Crystal, Space group, System, Functional, Remark, Volume per atom [Å³/atom], observed
BeAg2SiS4, C2, I-4 order, GGA-PBEsol, -, 18.6, -
PdSe, R-3m, -, vdW-DF3-opt2, -, 19.4, "PdSe (P42/mbc): volume 19.50 Å³/atom (153 K, diffraction)"
trigonal W2AlInO8, "P-3m1, No. 164", -, r²SCAN, -, 16.3, -
orthorhombic CuNCO, "Cmcm, No. 63", under 8 GPa, rev-vdW-DF2, -, 10.4, -
Ni3Mg2Si Laves phase, -, -, GGA-PBEsol, -, 12.9, -
Pt3Ag5, Cmmm, -, EAM (force field), -, 15.6, -
monoclinic AlIn3P3As, "Cm, No. 8", (010) in-plane biaxial strain of +2.4%, CHGNet 0.3.0+D3(BJ) (machine-learned potential), -, 24.6, -
rhombohedral Ag3Rb2CsAs2, "R-3m, No. 166", (0001) in-plane biaxial strain of -3%, GGA-PBEsol, -, 28.6, -
orthorhombic NbKO3, -, -, HSE, -, 13.0, volume 12.94 Å³/atom (diffraction)
tetragonal InNi2La2, "P4/mbm, No. 127", (100) in-plane biaxial strain of +3.6%, r²SCAN, -, 23.2, -
θ-TaN, "P-6m2, No. 187", -, PET-OMat-S (machine-learned potential), -, 11.0, volume 10.78 Å³/atom (diffraction)
orthorhombic CuGe2As3, "Imm2, No. 44", -, r²SCAN, -, 22.0, -
In3Al2BSb6, P3m1, -, r²SCAN, -, 30.5, -
trigonal Cu2SrGeS4, "P3221, No. 154", -, MACE-MPA-0+D3(BJ) (machine-learned potential), -, 20.3, Cu2SrGeS4 (P32): volume 20.81 Å³/atom (diffraction)
trigonal Cd2Pb4Se5Te, "P-3m1, No. 164", -, B3LYP, -, 29.7, -
Ta, Fd-3m, -, BLYP, -, 19.3, Ta (P-421m): volume 18.41 Å³/atom (diffraction)
tetragonal ordered Sn0.5Ge0.5Te, "P4/mmm, No. 123", -, SCAN, -, 28.9, -
thortveitite-type In2Ge2O7, C2/m, -, r²SCAN, -, 13.0, "volume 12.73 Å³/atom (300 K, diffraction)"
PbTiH4, R-3m, -, HSE, -, 11.0, -
C22H19NOSe, P1, at 3 GPa, HSE06+D3(BJ), -, 8.6, "C22H19NOSe (P1) at ambient pressure: volume 10.32 Å³/atom (100 K, diffraction)"
rhombohedral Bi2CuKRb2Cs2, "R-3m, No. 166", -, HSE, -, 43.8, -
V3PtB4, Pmmm, -1.5% biaxial strain in the (001) plane, r²SCAN, -, 9.3, -
orthorhombic SnHfS2Te2, "Imma, No. 74", (001) in-plane biaxial strain of -2.4%, GGA-PBEsol, -, 25.9, -
fcc Co, -, -, EAM (force field), -, 11.3, volume 11.17 Å³/atom (diffraction)
orthorhombic VNbCr2O8, "Pmmm, No. 47", -, GGA-PBEsol, -, 10.1, -
CdZnTe2, P3m1, -, GGA-PBEsol, -, 31.0, -
rhombohedral C6F15P, "R-3, No. 148", under 6 GPa, rVV10, -, 10.2, "C6F15P (R-3) at ambient pressure: volume 12.85 Å³/atom (100 K, diffraction)"
Cu3AuSn6, R-3m, -, HSEsol, -, 21.0, -
orthorhombic MnB4, "Pnnm, No. 58", uniaxial [001] strain of -0.75%, MACE-MPA-0 (machine-learned potential), -, 7.2, unstrained MnB4 (C2/m): volume 7.33 Å³/atom (diffraction)
tetragonal ZnCaSr4, "P4/mmm, No. 123", (001) in-plane biaxial strain of -3.6%, HSE, -, 43.7, -
Si8H19AlCl2N2, P21, -, r2SCAN+D3(BJ), -, 14.5, -
hexagonal GaCu2La, "P63/mmc, No. 194", -, SevenNet-0 (machine-learned potential), doubtful: it relaxed to a cell whose proportions differ from the given one's by over 8%, 19.3, -